1. gas-phase abstraction Ru(PhEt)(chd) + CH3 → Ru(cyclo[CH2CHCHCHCHCH])(PhEt) + CH4, PhEt: ethylbenzene, chd: 1,3-cyclohexadiene: PW6B95-D3(BJ)//ωB97X-D3(BJ) (remark: the same calculation in ωB97M-V missed its lab check on activation energies) H(TS) − H(separated reactants) at 298 K on the doublet (S = 1/2) surface 19.2 kJ/mol
2. hydroxylated α-Al<sub>2</sub>O<sub>3</sub>(0001) (15.3 bridging OH/nm²), band of the bend of CH bonded to two C and Hf (the 8th highest in wavenumber of 8 such; one mode per cell) at the reacting site after the step O-H* + Hf(MeCp)2Me(OMe) → O-Hf(MeCp)2(OMe)* + CH4, slab model with a cell area of 1.4 nm²: rev-vdW-DF2 (remark: such values missed their lab check in r2SCAN+rVV10; the product may have lower forms) ω<sub>harm</sub> 761 cm^-1
3. zinc-blende SiGe (space group F-43m), vacancy of Ge next to interstitial F, an ordered alloy, net spin 0 μB at charge +1 and 1 μB at charge 0: r2SCAN meta-GGA (remark: the same atoms are lower as another defect; one charge is never the lowest (negative U); one charge would lose its carrier to a band) configuration coordinate displacement ΔQ for the +1/0 transition 2.66 amu^½ Å, ΔR<sub>max</sub> between charge states +1 and 0 0.19 Å
4. InGaZnO4 (space group P2/m), Mg on Zn's site next to W on In's site, Ga and Zn ordered in rows, charge +3, on the In site with 6 O at 2.15 to 2.21 Å, atom: Mg with 5 O at 1.95 to 2.12 Å, part of the defect: PBEsol ΔSCF on r²SCAN geometries (remark: such values missed their lab check, which had only other elements; the frozen core may make Mg's shifts 10 to 20% too large) Mg 2p core-level shift with respect to Mg_Zn in the 0 charge state 0.89 eV
5. clean RuAl(110), Cl atom (bonded to Si, and to Ru of the surface) of intact adsorbed SiMe3Cl, 1.00 nm⁻² coverage: PBEsol ΔSCF on r²SCAN+rVV10 geometries (remark: not checked against measurements; at best metastable, as a reacted form is lower) core-level Cl 2p3/2 binding-energy shift (relative to Cl bonded to Si in gaseous SiMe3Cl, after adding the adsorbate-free surface's work function) -0.64 eV
6. O<sub>2</sub> molecule at an interstitial site in amorphous InGaZnO with an In:Ga:Zn ratio of 4:2:3, at a site next to a void, relaxing in charge state 0 to triplet O<sub>2</sub> with one O not bonded to any metal and the other bonded to In at 2.58 Å, Fermi level at the CBM, relative to O<sub>2</sub> gas: DD-PBE0 (remark: a learned potential made the glass; not checked against measurements, and a related check on crystals missed; without dispersion; one site in one model) formation energy at charge 0 1.42 eV, formation energy at charge -1 0.17 eV, formation energy at charge -2 -0.87 eV
7. hydrolytic cleavage of the silicon–oxygen bond of the SiO<sub>2</sub> model compound Si(OH)<sub>3</sub>-OSiF<sub>3</sub> facilitated by aqueous H<sub>3</sub>PO<sub>4</sub>, 1 M etchant, 3 more waters treated explicitly, associative channel: PBE0-D3(BJ)/SMD//B3LYP-D4 (remark: this method missed its lab check; the change with temperature is unreliable) log10(k<sub>Eyring</sub>/s⁻¹) per bond at 80 °C with 1 mol/L etchant -0.4, log10(k<sub>Eyring</sub>/s⁻¹) per bond at 160 °C with 1 mol/L etchant -0.1
8. orthorhombic IrSi (102) (space group Pnma), outer planes as cut: Ir/Si/Si/Ir at depths of 0.0/0.1/0.4/0.5 Å, axes: 5.6 × 3.3 × 6.3 Å: r²SCAN+rVV10//rev-vdW-DF2 (remark: not checked against measurements) electron work function 5.04 eV; vs observed: IrSi (Pnma): work function 5.08 eV (photoemission in UHV)
9. gaseous OsS2, name: osmium disulfide: ωB97M-V//ωB97X-D3(BJ) (remark: not checked against measurements; not a one-electron transition, so may not be a spectrum's first strong band) VDE of the anion 3.32 eV
10. the gas-phase dissociative electron attachment e⁻ + BH2(OSiMe3) → BH(OSiMe3) + H⁻: r²SCAN-D4//ωB97X-D3(BJ) (remark: not checked against measurements) thermochemical threshold at 0 K 3.45 eV
11. amorphous In-Ga mixed oxide with a molar In-to-Ga ratio of 1:5, Ga atom (bonded to 6 O at 1.85 to 2.10 Å), sample 1, generated by quenching, no defect introduced: LAK on r²SCAN geometries (remark: such values missed their lab check; a learned potential made the glass) ⁷¹Ga QCC (C_Q) -19.0 MHz
12. non-crystalline In–Ga–Zn oxide with [In]:[Ga]:[Zn] = 2:1:2, Zn atom (bonded to 4 O; 3.56 Å from the defect) at interstitial H (charge +1; as a hydroxyl; nearest metals Ga at 2.3 Å, Zn at 2.4 Å, Ga at 2.5 Å, Ga at 2.9 Å and In at 3.3 Å): r2SCAN meta-GGA (remark: such values missed their lab check; a learned potential made the glass; includes a lasting rearrangement of the glass) ⁶⁷Zn C_Q 25.3 MHz, asymmetry parameter of the nuclear quadrupole interaction 0.43
13. amorphous Si<sub>3</sub>N<sub>4</sub> film surface with NH<sub>2</sub> and NH site densities of 4.3 and 4.3 nm⁻², respectively, reaction N-H* + MoCl5 → N-MoCl4* + HCl at a full inhibitor layer of HCOOH (bound by HCOOH + NH2* → CHO2* + NH3; 4.3 per nm²), less one molecule per cell,, 1.16 nm² periodic slab model: r²SCAN+rVV10 (remark: not checked against measurements; its edge-sharing tetrahedra may be unusually reactive; one patch of a glass that a learned potential made; the slab has a lower form) E<sub>TS</sub> − E(separated reactants) 0.06 eV, activation barrier from the adsorbed state 1.34 eV, E<sub>TS</sub>(inhibited) − E<sub>TS</sub>(uninhibited), each at its best site 1.06 eV, energy change of reaction from isolated reactants to adsorbed products -1.23 eV, ΔE, separated reactants → separated products -0.83 eV
14. wurtzite AlN with B on 6.25% of the cation sites, stress-free, one quasi-random Al45B3N48 cell, single domain: DFT (PBEsol) (remark: the same calculation in r2SCAN+rVV10 missed its lab check) piezoelectric strain constant d<sub>33</sub> 5.6 pm/V, piezoelectric strain constant d<sub>31</sub> -2.3 pm/V, piezoelectric strain constant d<sub>15</sub> -2.6 pm/V, d<sub>33,f</sub> with in-plane substrate clamping, along c 4.17 pm/V
15. layered hexagonal Zn<sub>0.67</sub>Mg<sub>0.33</sub>O, held flat, with Ge substituted on 2.08% of cation sites and 2.08% of cation sites left vacant for charge compensation, zero pressure, one Zn<sub>30</sub>Mg<sub>16</sub>GeO<sub>48</sub> SQS: HSE06 on r²SCAN+rVV10 geometries (remark: this method missed its lab check) calculated E<sub>g</sub> (counting any defect levels) 3.03 eV
16. TiAs2-type HfSb<sub>2</sub>, r²SCAN geometry, c < a < b setting: r²SCAN + Boltzmann transport with a constant mean free path (remark: this method missed its lab check; the mean Hall coefficient's sign depends on the scattering that is assumed; the bands' parts of the mean Hall coefficient nearly cancel, so unequal scattering could change even its sign; so anisotropic that a polycrystal's value can lie far from the mean) ordinary Hall coefficient R<sub>0</sub> at 295 K in a weak field parallel to a (negative for electron-like carriers) 41.4 ×10⁻¹⁰ m³/C, ordinary low-field Hall coefficient R<sub>H</sub> for B ∥ b at 295 K (negative for electrons) 33.8 ×10⁻¹⁰ m³/C, ordinary Hall resistivity per unit field ρ<sub>H</sub>/B at 295 K for weak B along c (negative for electron-like conduction) -6.14 ×10⁻¹⁰ m³/C, orientationally averaged weak-field ordinary Hall coefficient at 295 K 23.0 ×10⁻¹⁰ m³/C
17. one Ti atom on substrate-free monolayer 1H-WSe<sub>2</sub> with one vacant W site: r²SCAN+rVV10 (remark: this method missed its lab check) depth of the deepest binding site below the free-atom energy (positive if bound) 11.27 eV, energy of the Ti atom at its global minimum site, bulk Ti as reference -6.40 eV, relative energy of the deepest site (zero: adatom on pristine sheet) -9.73 eV
18. (In + F)-doped rutile TiO<sub>2</sub> (8-f.u. cell, 1 Ti replaced with In, 1 O replaced with F), single-domain Cm phase, lowest-energy configuration sampled, clamped at its stress-free lattice, 0 K, parent rutile axes ordered a ≤ b: DFT-LDA (remark: the same calculation in r2SCAN+rVV10 missed its lab check; undoped rutile TiO2 comes out much too soft) isotropic average of the static dielectric tensor 104, total (electronic + ionic) dielectric constant along a 124, total (electronic + ionic) dielectric constant along b 124, static ε<sub>r</sub> along c 65.2
19. bare copper(111), reaction [C6H12S]H* + RuO4 → [C6H12S]ORuO2(OH)* at a full inhibitor layer of hexanethiol (bound by HexSH → C6H13S* + ½ H2; 6.1 per nm²), in-plane cell area 1.48 nm², pressure of the gas 10 Pa: transition-state theory on r²SCAN+rVV10 (remark: not checked against measurements; from a constrained structure, not a true saddle; the top may be a constrained point on the way into the layer; with estimated vibrations) Arrhenius E<sub>a</sub> of the reaction from the adsorbed state at 250 °C 1.53 eV, log₁₀ of the Arrhenius prefactor for the surface reaction starting from the adsorbed state, in s⁻¹, at 250 °C 12.1, log10 of the rate constant from the adsorbed state in s⁻¹ at 250 °C -2.7, lg of the reactive collision probability at the surface at 250 °C -11.5
20. amorphous SiO2 with 4.1 OH per nm², gain peak (mostly the antisymmetric deformation of CH3 bonded to N) in the infrared difference spectrum (after less before, reacting groups only, field normal to the surface, 20 cm-1 line width) of the step O-H* + O-Hf(NEtMe)3* → (O)2Hf(NEtMe)2* + HNEtMe (earlier: Hf(NEtMe)4 binds at O-H and loses NEtMe as HNEtMe), 1.5 nm² cell: r²SCAN+rVV10 (remark: such values missed their lab check in r2SCAN+rVV10; one small patch, and a learned potential made the glass; the product may have lower forms) ω<sub>harm</sub> 1457 cm^-1
21. Ru (space group P63/mmc), adsorbed atomic O on the (0001) surface, unreconstructed, with the A step (close-packed, with a square microfacet), on the vicinal (01-19) surface with terraces 10.5 Å wide on average, between A and B steps in turn, one O per 8.1 Å of step, with O at the step, in an fcc hollow, bonded to 2 Ru of the terrace and 1 Ru of the step's foot: DFT (PBEsol) (remark: not checked against measurements; on a coarse k-mesh; may be a saddle) energy above the most favorable binding site at the step 0.58 eV
22. Al<sub>2</sub>SiO<sub>5</sub>/GaN(0001), Al atom (bonded to 5 O at 1.72 to 2.01 Å; 4.8 Å into the amorphous Al2SiO5 from the interface at the Ga face (0001) of GaN) in a stack: PBEsol ΔSCF on HSE06 geometries (remark: atoms' shifts narrowly missed their lab check; one small model of the interface; the frozen core made Al's shifts 12% off in test molecules) ΔE<sub>B</sub>(Al 2p) referenced to the average line position inside the a-Al<sub>2</sub>SiO<sub>5</sub> layer 0.03 eV, initial-state shift ΔE<sub>B</sub> of the Al 2p level relative to its mean in the interior of the amorphous Al<sub>2</sub>SiO<sub>5</sub> 0.06 eV, final-state (relaxation) component of the Al 2p chemical shift referenced to the mean peak position inside the amorphous Al<sub>2</sub>SiO<sub>5</sub> -0.03 eV
23. Ga<sub>2</sub>O<sub>3</sub> in the amorphous phase, O atom (bonded to 3 Ga at 1.82 to 2.20 Å), sample 4, generated by quenching, no defect introduced: r²SCAN with semicore states (remark: such values missed their lab check; a learned potential made the glass) ¹⁷O QCC (C_Q) 5.67 MHz
24. Ta on W's site in free-standing monolayer 2H-WTe2: HSE06 hybrid DFT (remark: depends on the cell's size; such values missed their lab check) (1+/0) CTL above the VBM -0.17 eV, (1+/0) CTL below the CBM 1.70 eV, defect level ε(+1/0) with respect to the vacuum level -5.17 eV
25. diffusion of the Si self-interstitial along the metastable form of the coincidence interface of C54 TiSi2(001) with N-terminated wurtzite AlN(000-1), 4:9 commensurate surface cells, twist angle 0.1°, in-plane strains of 2.5% and 1.9% in AlN, axes chosen so that a < b < c: r2SCAN meta-GGA (remark: this method missed its lab check; an idealized interface; the defect's lowest form includes an antisite, and might come apart; the clean interface may be only metastable) migration energy along [110] 1.30 eV, in-plane diffusion barrier normal to [110] 1.30 eV, excess migration barrier over bulk for the easiest direction 1.24 eV, migration barrier in the easiest direction minus the bulk's, plus the segregation energy -0.90 eV
26. BMe3 adsorbed on bare Si(100), with buckled dimers (p(2×2)), coverage 0.85 per nm², reacted: split into BC2H6 (on Si) and CH3 (on Si), 1 B-C bond opened: r²SCAN+rVV10 (remark: this method missed its lab check; other products may be lower) reaction energy for chemisorption from the gas, with reaction at the surface (negative = exothermic) -2.15 eV
27. glassy AlOF, ligand transfer F* + Sn(acac)2 → acac* + SnF(acac), which hands acac to a top Al atom (originally bonded to 4 F and 2 O), in-plane supercell area: 1.39 nm2: r²SCAN+rVV10 (remark: crowded by its periodic images; one site of one small amorphous model; the saddle covers only part of the step; the saddle may be that of another motion; the starting site has a lower form) ZPE(TS) − ZPE(adsorbed state) -0.01 eV, zero-point energy correction to the transition-state energy, relative to the separated reactants -0.01 eV
28. single Ir adatom on clean TaC(100): RPBE (remark: the same calculation in r2SCAN+rVV10 missed its lab check on metal adatoms) adatom adsorption energy, E<sub>ads</sub> = E(slab+atom) − E(slab) − E(atom) -5.004 eV
29. the gas-phase dissociative ionization e⁻ + POBr2 → PBr2⁺ + O + 2 e⁻: ωB97M-V//ωB97X-D3(BJ) (remark: not checked against measurements) thermochemical threshold at 0 K 13.17 eV
30. reaction Al(Cp)* → Al* + (Cp)* on Al-terminated Al3Ta(110): harmonic transition-state theory on optB88-vdW//rev-vdW-DF2 (remark: the same calculation in rev-vdW-DF2 missed its lab check on barriers) log₁₀ of the forward rate constant k<sub>f</sub> (s⁻¹) at 200 °C 9.1, log₁₀ of the forward rate constant k<sub>f</sub> (s⁻¹) at 300 °C 9.7, log₁₀ of the forward rate constant k<sub>f</sub> (s⁻¹) at 400 °C 10.2, log10 of the reverse rate constant in s⁻¹ at 300 °C, per site at unit coverages 8.0, reactive sticking coefficient at 300 °C (log10) 0.0
31. isolated slab with 5 metal-atom layers built from bulk P21/c ZrO<sub>2</sub> in the (-111) orientation, HF coverage of 4 per 44 Å² on each side: LDA on r²SCAN+rVV10 geometries (remark: not checked against measurements; sensitive to the arrangement of H) unsigned vacuum potential jump ΔV<sub>vac</sub> between opposite faces 0.00 eV
32. the gas-phase dissociation YCl2(OEt) → YCl2 + OEt: CCSD(T)//ωB97X-D3(BJ) (remark: not checked against measurements; a structure keeps a stray imaginary mode) bond dissociation energy (BDE) at 0 K 5.16 eV